Simulation summary

- Cu2MgSiSSe3 (Cm, #8): PBEsol+U+SOC calculated bandgap energy 1.37 eV
- YCrPt6 (P4/mmm, #123): HSE12s calculated bandgap energy 0.00 eV
- MgCoNi3O8 (R-3m, #166): HISS calculated bandgap energy 0.00 eV
- Ag4Al (R-3m), on the lattice of Ag4Sn: DFT (r2SCAN) calculated bandgap energy 0.00 eV
- SrMgSCl2 (P2/m, #10): hybrid DFT (HSE06) calculated bandgap energy 4.17 eV
- Ta4MoSi3C8 (P3m1, #156): hybrid DFT (HSE06) calculated bandgap energy 0.00 eV
- ordered CaAl1.5Ga2.5 (Amm2, #38): hybrid DFT (HSE06) calculated bandgap energy 0.00 eV
- ordered AgAl0.25Ga0.75Se2 (C2, #5), with the lattice vectors of Ag4AlGa3S8: SCAN (remark: doubtful: the cells may differ in a second way, such as a distortion that only some of them made, so their differences needn't come from the stated change) calculated bandgap energy 1.38 eV
- C2F4 (P2_1/c, #14), P = 4 GPa: GW (G0W0@r2SCAN) calculated bandgap energy 9.28 eV
- C22H25Br2NO2S2Ge (P-1, #2): RS-DDH calculated bandgap energy 3.45 eV
- BiIn5S2Te7 (Cm, #8): HISS calculated bandgap energy 0.69 eV
- V7Ru (I4/mmm), -4.5% uniaxial strain along [001], other dimensions held: DFT-PBEsol calculated bandgap energy 0.00 eV
- Pb3ZnSSe3 (Cm): hybrid DFT (HSE06) calculated bandgap energy 1.64 eV
- YbOCl (R-3m, #166), -2% uniaxial strain parallel to [11-20]: HSE06+D3 (remark: 4f levels left out) calculated bandgap energy 6.08 eV
- ordered Hf0.25Zr0.5Ti0.25O2 (C222, #21), (010) plane strained biaxially by -1.5%: DFT (LDA) calculated bandgap energy 3.19 eV
- CuPS3 (P4_2/mnm, #136), P = 4 GPa: DFT-PBEsol calculated bandgap energy 0.95 eV; vs observed: CuPS3 (P42/mnm) at ambient pressure: band gap 2.2 eV (298 K, UV-vis diffuse reflectance)